PBEsol gives Hf substituting for Zr in ZrWC2 (P-6m2) (11.1% Hf) a lattice constant a of 3.037 Å, a lattice constant c of 5.777 Å, a mean distance from the doped site to its 6 nearest neighbours of 2.345 Å and a change in volume per atom of -0.180 %.
PBE predicts that substitutional Al on the Ge site (site 1 of 8) in Ge₄Si (Cm) (1 out of 24) has a lattice constant a of 6.981 Å, a lattice constant b of 4.032 Å, a lattice constant c of 16.66 Å, a mean distance from the doped site to its 4 nearest neighbours of 2.481 Å and a change in volume per atom of 0.240 %.
PBE+D3(BJ) gives GaAlO₃ (R3m) a lattice constant a of 3.018 Å, a lattice constant c of 19.73 Å, a density of 4.631 g/cm³, a mean distance to the nearest neighbour of 1.858 Å and a mean spacing of the layers of 6.577 Å.
PBE gives CaMnSi (P4/nmm) a lattice constant a of 3.934 Å, a lattice constant c of 7.765 Å, a density of 3.402 g/cm³, a mean distance to the nearest neighbour of 2.600 Å and a shortest distance between two atoms of 2.394 Å. When it is measured, a = 4.181, c = 7.143 Å (diffraction).
PBEsol gives substitutional As on the Te site in antifluorite lithium telluride (x_As = 12.5%) a lattice constant a of 6.391 Å, a mean distance from the doped site to its 8 nearest neighbours of 2.648 Å and a change in volume per atom of -2.625 %.
PBE gives germanium a lattice constant a of 5.762 Å, a density of 5.045 g/cm³, a mean distance to the nearest neighbour of 2.495 Å and a mean distance from Ge to its 4 nearest neighbours of 2.495 Å. In experiments on it, a = 5.66 Å (diamond) and the density is 5.323 g/cm³ (diamond cubic, 293 K).
PBE gives In₅P₃AsSb (R3m) a lattice constant a of 4.337 Å, a lattice constant c of 53.35 Å, a density of 4.951 g/cm³, a mean distance to the nearest neighbour of 2.624 Å and a shortest distance between two atoms of 2.585 Å.
r2SCAN gives Pb₄SnTe₅ (R3̄m) a lattice constant a of 4.598 Å, a lattice constant c of 56.36 Å, a density of 7.654 g/cm³, a mean distance to the nearest neighbour of 3.245 Å and a shortest distance between two atoms of 3.203 Å.
PBE gives rock-salt lanthanum arsenide (Fm3̄m) a lattice constant a of 6.197 Å, a density of 5.968 g/cm³, a mean distance to the nearest neighbour of 3.099 Å and a shortest distance between two atoms of 3.099 Å. Experimentally, it has a = 6.13 Å (NaCl type (B1)).
r2SCAN gives Sn3Si3N8 (P-6) a lattice constant a of 8.216 Å and a lattice constant c of 3.145 Å.
PBEsol gives Ga2NP (P3m1) a lattice constant a of 3.502 Å and a lattice constant c of 5.841 Å.
rVV10 gives GeBi₂Te₄ (R3m) a lattice constant a of 4.431 Å, a lattice constant c of 42.36 Å, a density of 6.922 g/cm³, a mean distance to the nearest neighbour of 3.082 Å and a mean spacing of the layers of 14.12 Å. Experiment gives GeBi2Te4 (hexagonal, R-3m) a density of 7.54 g/cm³ (experimental density).
PBE gives Hf₅Zr₂N₇ (C2/m) a lattice constant a of 14.04 Å, a lattice constant b of 3.212 Å, a lattice constant c of 7.902 Å and a β of the conventional cell of 112.0 °.
PBEsol predicts that SnSi₃ (P3m1) has a lattice constant a of 4.013 Å, a lattice constant c of 6.663 Å, a density of 3.626 g/cm³, a mean distance to the nearest neighbour of 2.415 Å and a mean distance from Sn to its 4 nearest neighbours of 2.542 Å.
PBE predicts that Ag₂CdO₄ (I4₁/amd) has a lattice constant a of 5.983 Å and a lattice constant c of 11.98 Å.
r2SCAN predicts that substitutional Fe on the Pd site in ThPd₄Al₈ (C2/m) (1 out of 8) has a lattice constant a of 10.35 Å, a lattice constant b of 8.844 Å, a lattice constant c of 5.369 Å, a mean distance from the doped site to its 10 nearest neighbours of 2.604 Å and a change in volume per atom of -1.508 %.
PBE+D3(BJ) gives HfTi₄Se₁₀ (P3̄m1) a lattice constant a of 3.536 Å and a lattice constant c of 29.39 Å.
PBEsol gives GaAlN₂ (P4/mmm) a lattice constant a of 2.928 Å, a lattice constant c of 4.145 Å, a density of 5.826 g/cm³, a mean distance to the nearest neighbour of 2.071 Å and a shortest distance between two atoms of 2.071 Å.
LDA predicts that sphalerite-type cadmium selenide has a lattice constant a of 6.024 Å, a density of 5.814 g/cm³, a mean distance to the nearest neighbour of 2.609 Å and a mean distance from Se to its 4 nearest neighbours of 2.609 Å. Measurements on it find a = 6.05 Å (cubic, 300 K) and a density of 5.655 g/cm³ (zincblende, 300 K).
PBEsol predicts that Pb₄SnSe₅ (I4/mmm) has a lattice constant a of 4.292 Å, a lattice constant c of 30.39 Å, a density of 7.963 g/cm³, a mean distance to the nearest neighbour of 3.017 Å and a shortest distance between two atoms of 2.983 Å.
PBE gives substitutional C on the N site in Hf₂N₂S (P3̄m1) (x_C = 16.7%) a lattice constant a of 3.606 Å, a lattice constant c of 6.436 Å, a mean distance from the doped site to its 4 nearest neighbours of 2.175 Å and a change in volume per atom of 1.185 %.
r2SCAN predicts that HfZr₂TiSi₄ (Pm) has a lattice constant a of 5.223 Å, a lattice constant b of 3.748 Å, a lattice constant c of 6.866 Å and a β of the conventional cell of 90.43 °.
PBEsol gives substitutional N on the O site in cubic BZO (Pm3̄m) (x_N = 16.7%) a lattice constant a of 4.213 Å, a mean distance from the doped site to its 2 nearest neighbours of 2.173 Å and a change in volume per atom of 2.016 %.
PBE predicts that substitutional As on the S site (site 3 of 4) in CdZn₃S₄ (P3m1) (1 out of 16) has a lattice constant a of 3.915 Å, a lattice constant c of 13.09 Å, a mean distance from the doped site to its 4 nearest neighbours of 2.532 Å and a change in volume per atom of 0.650 %.